DFT results

When cubic BaF6KLiZn [F-43m, cubic] is calculated with HSE06, the calculated least direct gap is 8.29 eV.
When tetragonal InNi2SbZr2 [P-4m2, tetragonal] is calculated with r²SCAN+rVV10, the electron mass in the lightest direction is 0.57 mₑ, the electron mass in the heaviest direction is 4.48 mₑ, the density-of-states mass of the electrons is 1.61 mₑ, the electrons' distance to the next band at their edge is 1.30 eV, the electrons' least distance to the next band, among the states near their edge is 0.49 eV and the hole mass in the lightest direction is 0.17 mₑ.
We ran HSE06 on orthorhombic AlCaGaO4 [Imma, orthorhombic] and found that its volume is 11.2 Å³/atom.
We ran HSE06 on orthorhombic BeFHO [Pmn21, orthorhombic] and found that its calculated band gap is 8.36 eV.
We ran r²SCAN+rVV10 on monoclinic AgGe2S4Tm [Pm, monoclinic] and found that its volume is 20.6 Å³/atom.
We ran PET-OMAD, harmonic (on a structure that the potential relaxed and DFT didn't) on tetragonal GeMgRu [P4/nmm, tetragonal] and found that its lowest optical phonon at Γ (negative if imaginary) by a learned potential is 127 cm⁻¹, its highest phonon at Γ without the LO shift by a learned potential is 272 cm⁻¹, its lowest phonon among the waves that double the cell (negative if imaginary) by a learned potential is 38 cm⁻¹, its most imaginary phonon (negative, or 0 if there is none) by a learned potential is 0 cm⁻¹, its top of the phonon spectrum by a learned potential is 293 cm⁻¹ and its mean phonon frequency by a learned potential is 187 cm⁻¹.
When tetragonal LiNa2O4P [I-42m, tetragonal] is calculated with r²SCAN+rVV10, the volume is 12.0 Å³/atom.
We ran r²SCAN on cubic NiTe2 [Pa-3, cubic] (wavelength: 250, thickness: 10) and found that its share of sunlight that a flat surface absorbs is 45 %, its transmittance of daylight through a film 10 nm thick is 22 %, its width of the hyperbolic range of photon energy is 0.00 eV and its contrast of the reflectance between polarisations at 250 nm is 1 points.
We ran r²SCAN on hexagonal PZr and found that its phonon-limited resistivity at 300 K along the best direction in r2SCAN is 25.46 μΩ cm, its ratio of the highest to the lowest resistivity by direction in r2SCAN is 1.74, its phonon-limited resistivity at 77 K by Ziman's formula in r2SCAN is 3.49 μΩ cm, its rise of the phonon-limited resistivity with temperature at 300 K in r2SCAN is 0.39 % per K, its Drude lifetime of the electrons at 300 K in r2SCAN is 16.0 fs and its plasma energy in r2SCAN is 3.21 eV.
When trigonal ClCuY [P-3m1, trigonal] is calculated with optB86b-vdW, the formation energy is -1.24 eV/atom.
We ran r²SCAN on tetragonal AgBa2Te4Tl [I-42m, tetragonal] and found that its electronic permittivity is 10.04, its lowest optical vibration at Γ is 34 cm⁻¹, its highest vibration at Γ, with the longitudinal shift is 150 cm⁻¹, its mean Born charge of Tl is 3.13 e and its largest principal refractive index is 3.42.
When NbOBrCl [C2] (gap: HSE06, wavelength: 496, thickness: 500) is calculated with r²SCAN, the calculated Kane energy of the transition across the least direct gap is 0.00 eV.
We ran r²SCAN on orthorhombic GeMgO3 [Pna21, orthorhombic] and found that its calculated band gap is 3.92 eV. As measured, GeMgO3 (Pbca) has an optical gap of 5.68 eV (polycrystal, 295 K, diffuse reflectance).
We ran r²SCAN+rVV10 on tetragonal AgCl4H4N [P-4, tetragonal] and found that its volume is 18.1 Å³/atom.
We ran r²SCAN on BaSn3Te2S2 [Pm] and found that its density is 5.44 g/cm³ and its cohesive energy is 3.63 eV/atom.
We ran phonons alone in PBEsol, at 300 K on rhombohedral Cu2Li [R-3m, rhombohedral] and found that its mean free path of electrons at 300 K is 18.0 nm.
We ran r²SCAN+rVV10, for the best-conducting or the mean polarisation on ScZrPCl2 [P3m1] and found that its energy of the lowest plasmon for the best-conducting or the mean polarisation is 20.22 eV.
When hexagonal Li2SiZn [P63/mmc, hexagonal] is calculated with r²SCAN+rVV10, the spin polarisation of the current, negative for the minority spin is 0.0 %, the root-mean-square Fermi velocity is 7.88 10⁵ m/s, the lowest plasma frequency of any direction is 1.78 eV, the resistivity times mean free path is 43.2 10⁻¹⁶ Ω m², the resistivity times mean free path, along the best axis is 32.3 10⁻¹⁶ Ω m² and the resistivity times mean free path, along the worst axis is 133.3 10⁻¹⁶ Ω m².
We ran r²SCAN on tetragonal Cs2HfMgO4 [I-4, tetragonal] and found that its static dielectric constant is 10.8.
When rhombohedral Br3NaSn [R3c, rhombohedral] is calculated with r²SCAN+rVV10, the largest coupling of a longitudinal thickness vibration is 43.2 % and the largest longitudinal piezoelectric stress coefficient is 1.60 C/m².
We ran r²SCAN on tetragonal CaIn2Sn [P4/mmm, tetragonal] and found that its formation energy is -0.41 eV/atom.
When orthorhombic BiCdIO2 [Cmcm, orthorhombic] is calculated with G0W0 from r²SCAN (with r²SCAN's spin-orbit coupling added), the calculated least direct gap by G0W0 with spin-orbit coupling is 2.70 eV and the calculated excess of the least direct gap over the band gap by G0W0 with spin-orbit coupling is 0.00 eV.
We ran r²SCAN, averaged at 300 K on stishovite (O2Si) and found that its mean hole mass is 1.30 mₑ.
When CaMg2Cd2 [P4/mbm] is calculated with r²SCAN, from the optical spectrum, the plasma energy of the free electrons is 5.09 eV.